Simulation summary

PBEsol+SOC gives orthorhombic CuOF in Pna21 a magnetic moment of 0.04 μB per atom. B1WC predicts that C3H20N4Se10 in Fmm2 (on the lattice of C3H20N4S10) has a computed smallest direct gap of 2.022 eV. DFT (LDA) predicts that trigonal Ni2PtAl3 in P3m1 ((10-10) in-plane biaxial strain of +1%) has a density of states within about 0.2 eV of the Fermi level of 0.507 states/eV per atom. SG4 gives orthorhombic indium antimonate (InSbO4) in Cmmm a bulk modulus of 174 GPa. DFT (r2SCAN) gives tetragonal MnCo2InN in P4/mmm (+1.6% uniaxial strain parallel to [001]) (remark: doubtful) a volume of 11.9 Å³ per atom. DFT (PBEsol) gives cubic K3ScF6 in Fm-3m a median energy of the optical transitions of 13.79 eV. DFT (PBEsol) gives monoclinic HfAu4Ag in C2/m (remark: without LO-TO splitting) a highest zone-center phonon of 156 cm⁻¹. DFT (r2SCAN) predicts that monoclinic Ba3MoO6 in C2/m has an onset of strong absorption (10 per μm) of 3.305 eV, a reflectance at 589 nm of 16.89 %, a refractive index at 589 nm of 2.396, an extinction coefficient at 589 nm of 0.000, a refractive index at 193 nm of 2.333 and an extinction coefficient at 193 nm of 0.430. DFT (r2SCAN) gives BaMg2LaCo in P4/mmm a volume of 28.7 Å³ per atom. DFT (PBEsol) gives tetragonal Fe2Co5Ni in I4/mmm a lattice constant a of 4.928 Å, a lattice constant c of 6.962 Å, a density of 9.135 g/cm³, a mean distance to the nearest neighbour of 2.463 Å, a shortest distance from Fe to its first shell of neighbours of 2.463 Å and a longest distance from Fe to its first shell of neighbours of 2.464 Å. SevenNet-0 (machine-learned potential) predicts that MnPt4Co5 in P4/m has a shear modulus (Hill average) of 54.19 GPa, a Young's modulus (Hill average) of 148.5 GPa, an elastic constant C11 of 257.2 GPa, an elastic constant C12 of 155.0 GPa, an elastic constant C13 of 167.3 GPa and an elastic constant C33 of 227.9 GPa. Measurements on C4H10Br2CuN10 (P-1) at ambient pressure find a volume of 11.06 Å³/atom (295 K, diffraction). HSE06+D3(BJ) gives triclinic C4H10Br2CuN10 in P-1 (external pressure of 4 GPa) a volume of 9.2 Å³ per atom.